formula; space group; theory; remark; result; lab value
Na2TlInBr4; P2/m, #10; MACE-MPA-0 (machine-learned potential); -; bulk modulus B 17 GPa; -
SrC2; C2/m; LDA; -; average volume per atom 18.1 A^3/atom; SrC2 (I4/mmm): volume 19.09 Å³/atom (diffraction)
CoCuZnAl; Cmm2, #35; PBEsol; doubtful: it relaxed to a cell whose proportions differ from the given one's by over 8%; theoretical energy gap 0.00 eV; -
TaW2; Cmme, #67; rMS-RPBEl; -; near-Fermi-level density of states (DOS, window half-width ≈ 0.2 eV) 0.507 states/eV per atom; -